DFT results

Cd-Pt-Pd compound CdPt5Pd2 (space group I4/mmm), under +5.4% shear between [001] and [100] by DFT (r2SCAN) -> density of states within about 0.2 eV of the Fermi level 1.068 states/eV per atom, shear stress 4.210 GPa
BaAs (space group P63/mmc) by MACE-MPA-0 (machine-learned potential) -> lowest optical phonon at the zone centre (negative if imaginary) -104.4 cm⁻¹
Ca-V-In compound CaV2In4 (space group I4/mmm) by DFT-PBEsol (remark: not the ground state) -> calculated band gap 0.00 eV
stannite-type Ag2ZnGeSe4 by hybrid DFT (HSE06) -> calculated band gap 0.81 eV
MgCdTe2 (magnesium cadmium telluride) (space group P1), Cm ordering, 58% unlike pairs by hybrid DFT (HSE06) -> energy relative to the Pmc21 order -0.014 meV/atom
TaNbRh6 (space group P4/mmm), -3% biaxial strain in the (001) plane by PET-OMAD-S (machine-learned potential) -> volume 13.7 Å³ per atom
VRuCo2 (space group P4/mmm) by PET-OMat-S (machine-learned potential) -> lowest optical phonon at the zone centre (negative if imaginary) 166.2 cm⁻¹
V4ZrS10 (space group P-3m1), -3% biaxial strain in the (0001) plane, other dimensions held by rev-vdW-DF2 -> net moment 0.04 μB per atom
PbO2 (lead oxide) (space group Fm-3m), at a pressure of 4.5 GPa by PET-OMAD-S (machine-learned potential) -> volume 12.3 Å³ per atom [observed: PbO2 (P42/mnm) at ambient pressure: volume 13.88 Å³/atom (diffraction)]
HfPd2In (space group P4/mmm), +1.6% biaxial strain in the (001) plane, other dimensions held by DFT-PBEsol -> lowest optical phonon at the zone centre (negative if imaginary) 78.25 cm⁻¹
Pb2PdO3 (space group Immm) by DFT-PBEsol -> elastic Debye temperature 238.9 K
V-Co compound V2Co3 (space group Cmcm) by hybrid DFT (HSE06) -> density of states within about 0.2 eV of the Fermi level 0.487 states/eV per atom
C12H6N2O2S2 (space group P21/c), at a pressure of 2 GPa by rSCAN (remark: doubtful) -> mean electron mass 2.20 electron masses
Al3Se2 (aluminum selenide) (space group R-3m) by HSE03 -> density of states within about 0.2 eV of the Fermi level 0.259 states/eV per atom
Ba2TiNbO6 (barium titanium niobium oxide) (space group P4/mmm), under +1.12% shear between [100] and [001] by DFT (r2SCAN) -> density of states within about 0.2 eV of the Fermi level 0.213 states/eV per atom, energy relative to the unstrained cell 0.558 meV/atom, shear stress 1.193 GPa
SrPd5Ge2 (space group Immm) by DFT (r2SCAN) -> volume 17.9 Å³ per atom
Mo4S7Te (space group P3m1) by hybrid DFT (HSE06) -> calculated band gap 0.37 eV
MgVF5 (space group C2/c) by DFT (r2SCAN) -> density 3.410 g/cm³, mean distance to the nearest neighbour 1.925 Å, lattice constant a 8.351 Å, lattice constant b 6.196 Å, lattice constant c 7.018 Å, β of the conventional cell 114.1 °
Ag4In4Se5S3 (space group P1), +2% biaxial strain parallel to (001), zero out-of-plane strain by DFT-PBEsol -> energy relative to the unstrained cell 7.555 meV/atom, mean in-plane stress, positive in tension 2.288 GPa
Cs2MnCl4 (cesium manganese chloride) (space group I4/mmm) by HISS (remark: not the ground state) -> calculated band gap 5.27 eV
In7N2P2Sb3 (space group R3m) by PET-OMat-S (machine-learned potential) (remark: without LO-TO splitting) -> top optical phonon 476 cm⁻¹
BaRu2Ge2 (barium ruthenium germanide) (space group Fddd), at a pressure of 1.5 GPa by DFT (r2SCAN) -> longest distance from Ba to its first shell of neighbours 3.709 Å, change in volume -1.435 %
V-Pd compound V4Pd (space group Fmmm), at a pressure of 4 GPa by DFT (r2SCAN) -> density of states within about 0.2 eV of the Fermi level 1.161 states/eV per atom
Y-Ti-Mo-Ir compound YTiMoIr2 (space group I-4m2) by DFT-PBEsol (remark: without LO-TO splitting) -> top optical phonon 294 cm⁻¹